Computed values

trigonal Hg3Mg3S5Te [P3m1, no. 156] by r2SCAN0 → average volume per atom 25.3 Å³ per atom
tetragonal francium rubidium hydride Fr2RbH3 [I4/mmm, no. 139] by r2SCAN → average volume per atom 32.1 Å³ per atom
wurtzite ZnS [P63mc] by LDA → average volume per atom 19.0 Å³ per atom [measured: volume 19.81 Å³/atom (diffraction)]
tetragonal Nb-V-Sn compound NbV5Sn2 [P-4m2, no. 115] by PBEsol → average volume per atom 15.3 Å³ per atom
tetragonal lanthanum osmium silicide LaOsSi3 [I4mm, no. 107] by r2SCAN → average volume per atom 18.4 Å³ per atom
cubic ordered In0.875Al0.125As [F-43m, no. 216] by PET-MAD-S 1.6+D3(BJ) (machine-learned potential) → average volume per atom 27.2 Å³ per atom
tetragonal tin mercury magnesium telluride SnHg2MgTe4 [I-4, no. 82] by MACE-MPA-0 (machine-learned potential) → average volume per atom 39.4 Å³ per atom
Ge3Si [P-4m2], at 8 GPa by GFN1-xTB (tight binding) → average volume per atom 21.7 Å³ per atom
MgCu2Se2 [P-3m1] by SevenNet-0 (machine-learned potential) → average volume per atom 18.1 Å³ per atom
tetragonal LaTeSe2O [P4/nmm, no. 129] by N12 → average volume per atom 23.3 Å³ per atom
trigonal Ta2Nb2CN [P-3m1, no. 164] by HSE06 → average volume per atom 13.6 Å³ per atom
tetragonal Ga5P2AsSb2 [I-4m2, no. 119] by HSE06 → average volume per atom 24.1 Å³ per atom
orthorhombic BaSi6N8O [Imm2, no. 44], under biaxial strain of -1.2% in the (001) plane by r2SCAN+rVV10+SOC → average volume per atom 11.6 Å³ per atom
tetragonal Ti-Ta-In compound Ti3TaIn2 [P4/mmm, no. 123] by PET-MAD-S 1.6 (machine-learned potential) → average volume per atom 18.6 Å³ per atom
LaHg3Si [Fmm2] by SevenNet-0 (machine-learned potential) (remark: doubtful: it relaxed to a cell whose proportions differ from the given one's by over 8%) → average volume per atom 25.9 Å³ per atom
cubic Y-Ag-Al compound YAg4Al [F-43m, no. 216] by r2SCAN → average volume per atom 19.4 Å³ per atom
orthorhombic MgSi2O5 [Cmcm, no. 63] by PET-MAD-S 1.6 (machine-learned potential) → average volume per atom 9.5 Å³ per atom
tetragonal Hf-Nb compound HfNb3 [P4/mmm, no. 123] by r2SCAN+SOC → average volume per atom 18.9 Å³ per atom
Rb2Li2ThO4 [C2/m] by r2SCAN → average volume per atom 16.1 Å³ per atom
tetragonal Y-Ag-In compound YAg2In [I4/mmm, no. 139] by LDA → average volume per atom 19.5 Å³ per atom [measured: YAg2In (Fm-3m): volume 20.66 Å³/atom (diffraction)]
trigonal lead cadmium tin sulfide PbCdSnS3 [P3m1, no. 156] by vdW-DF2 → average volume per atom 26.5 Å³ per atom
SrAlGaB2O7 [R3] by r2SCAN0 → average volume per atom 14.1 Å³ per atom
HgMgSe2 [Pmc21], +2.4% biaxial strain in the (001) plane by MS2 → average volume per atom 28.3 Å³ per atom
cubic gadolinium aluminum carbide Gd3AlC [Pm-3m, no. 221], under biaxial strain of -2.4% in the (001) plane by HSE06 → average volume per atom 23.4 Å³ per atom